Ru7B3 (P63mc): calculated and measured properties

Electron-phonon coupling: calculated: linear response in PBEsol 1.03; r2SCAN 0.95; linear response in r2SCAN 0.95 | expt.: 0.48 (hexagonal Ru7B3, ceramic, by McMillan's formula, specific heat and Tc)
Lattice constant c: calculated: r2SCAN 4.705 Å | expt.: 4.715 Å (D10_2 (Fe3Th7 type))
Superconducting temperature: calculated: anisotropic Eliashberg theory in PBEsol 14.1 K; r2SCAN, by Allen and Dynes formula 13 K; isotropic Eliashberg theory in r2SCAN 11.9 K; r2SCAN, by McMillan's formula 12 K; r2SCAN 12 K; anisotropic Eliashberg theory in r2SCAN 11.9 K; isotropic Eliashberg theory in PBEsol 13.8 K | expt.: 2.58 K; 2.6 K (D10_2, Fe3Th7 type); 3.3 K (by resistivity and AC susceptibility, on a polycrystal)
Lattice constant a: calculated: r2SCAN 7.461 Å | expt.: 7.467 Å (hexagonal Ru7B3, X-ray diffraction); 7.465 Å (D10_2 (Fe3Th7 type)); 7.47 Å (Ru7B3 type)
Volume: calculated: LDA 10.99 Å³/atom; PET-MAD-S 1.6 (machine-learned potential) 11.34 Å³/atom; PBEsol 11.18 Å³/atom; PBE 11.53 Å³/atom; r2SCAN 11.33 Å³/atom | expt.: 11.37 Å³/atom (diffraction)
Debye temperature: calculated: r2SCAN 486 K | expt.: 470.2 K (polycrystal, calorimetric, T^3 term of low-temperature specific heat)